Calculations on Y₂CuIn (Fm-3m, cubic) with PBE yield a D_calc of 6.06 g/cc, a decomposition energy ΔE_d (compound minus competing phases) of 67 meV atom⁻¹, an atomisation energy per atom of 3.90 eV atom⁻¹ and a density of states at the Fermi energy of 0.80 per eV per atom.

With r2SCAN+rVV10, we obtain for CuPt-ordered InGaP₂ (R3m, rhombohedral) a formation energy from the elements of -0.39 eV atom⁻¹.

With r2SCAN+D3, we obtain for (Se2S6)(I2) (C2/c) a computed E_gap of 1.85 eV.

With HSE06, we obtain for 1T-HfSe₂ a computed E_gap of 1.16 eV. In experiments on HfSe2 (P-3m1), the band gap is 1.1 eV.

Calculations on ZrCuGa (P6₃mc, hexagonal) with PBE yield a net spin moment of 0.00 μB per atom.

With r2SCAN, we obtain for Li₂PdGeO₄ (P4/nmm, tetragonal) (spin polarization neglected) a computed minimum direct energy gap of 1.70 eV.

With r2SCAN+rVV10, we obtain for PbBi₂O₄ (Cmcm, orthorhombic) a D_calc of 9.40 g/cc, a decomposition energy ΔE_d (compound minus competing phases) of 64 meV atom⁻¹ and an atomisation energy per atom of 4.06 eV atom⁻¹.

Calculations on Ag₆Mo₂O₇ClF₃ (P3m1, trigonal) with HSE06 yield a computed E_gap of 3.14 eV.

With r2SCAN+rVV10, we obtain for Cs₂CaMgBi₂ (P-4m2, tetragonal) a D_calc of 5.07 g/cc and an atomisation energy per atom of 2.56 eV atom⁻¹.

Calculations on CsBF4 (P63mc) with the Bethe-Salpeter equation (on r2SCAN's bands) yield a Bethe-Salpeter binding energy E_b of the first singlet exciton of 1.969 eV, an E(first bright exciton) − E(S_1) of 705 meV, a total oscillator strength density of the lowest-lying bright exciton of 2.02 per nm³, an oscillator strength of the first bright exciton along its strongest polarization direction of 6.1 per nm³ and an E(S_1) − E(T_1) of 119.7 meV.

Calculations on Fe₄Co₅Ge₃ (I-4m2, tetragonal) with r2SCAN yield a computed E_gap of 0.00 eV.

Calculations on YPt₂Pb (P6₃/mmc, hexagonal) (compare: mixture) with RPBE yield a volume V from the Hammer–Hansen–Nørskov functional (RPBE) of 22.10 Å³/atom and a ΔE_f (RPBE) of -0.752 eV atom⁻¹.

Calculations on In₃Hf₄Ta₃O₂₀ (P2₁, monoclinic) with r2SCANh yield a net spin moment of 0.00 μB per atom.

With PBE+U, we obtain for scheelite-type YCrO₄ (remark: the magnetic order is undecided) a net spin moment of 0.17 μB per atom.

With PBE, we obtain for K₂NaSb (P6₃/mmc, hexagonal) a net spin moment of 0.00 μB per atom.

With r2SCAN, we obtain for Pd5HgP (P4/mmm) a formation energy from the elements of -0.41 eV atom⁻¹.

With r2SCAN, we obtain for RbKLi₂O₂ (P4/nmm, tetragonal) a formation energy from the elements of -1.52 eV atom⁻¹.

With LDA, we obtain for LaCo2As2 (I4/mmm) a net spin moment of 0.29 μB per atom. Measurements on it find a saturation moment per atom of 0.2 μB (single crystal, 2 K, magnetization against field).

Calculations on NaMgF3 (Pnma) with r2SCAN0 yield a computed E_gap of 10.89 eV.

With r2SCAN, we obtain for Mn₂P (P4/nmm, tetragonal) a formation energy from the elements of -0.55 eV atom⁻¹.

Calculations on ZrNbCH (P-3m1, trigonal) with PBE yield a volume of 12.0 Å³/atom.

Calculations on OsBe₅ (F-43m, cubic) with r2SCAN yield a B_0 of 183 GPa.

With r2SCAN, we obtain for ZrCo3B2 (R-3m) a formation energy from the elements of -0.48 eV atom⁻¹.

With r2SCAN, we obtain for NiRhAs (P4/nmm, tetragonal) a D_calc of 10.01 g/cc, a decomposition energy ΔE_d (compound minus competing phases) of -42 meV atom⁻¹, an atomisation energy per atom of 4.75 eV atom⁻¹ and a density of states at the Fermi energy of 0.14 per eV per atom. Measurements on NiRhAs (P4/nmm) find a density of 10.19 g/cm³ (zaccariniite, Cu2Sb type, calculated from X-ray cell).

With r2SCAN, we obtain for La₃PtSi₆ (Cmcm, orthorhombic) a formation energy from the elements of -0.87 eV atom⁻¹.

With PBE, we obtain for Zr4TiRu6As6 (Im-3m) a computed E_gap of 0.00 eV.

With PBE, we obtain for Ba₂SmReO₆ (Fm-3m, cubic) a formation energy from the elements of -2.59 eV atom⁻¹.

Calculations on Y2Co3Al (R-3m) with r2SCAN yield a computed E_gap of 0.00 eV.

With r2SCAN+rVV10, we obtain for β-Na2S2 (P63/mmc) a B_0 of 30 GPa.

Calculations on K2Nb2MoO9 (P1) with r2SCAN yield a formation energy from the elements of -2.55 eV atom⁻¹.

Calculations on Th₂FeP₂ (P6₃/mmc, hexagonal) with r2SCAN+rVV10 (remark: the magnetic order is undecided) yield a net spin moment of 0.30 μB per atom.

With r2SCAN, we obtain for CaPbTeO6 (P312) a modulus of elasticity in shear of 47 GPa and an elastic modulus (E) of 121 GPa.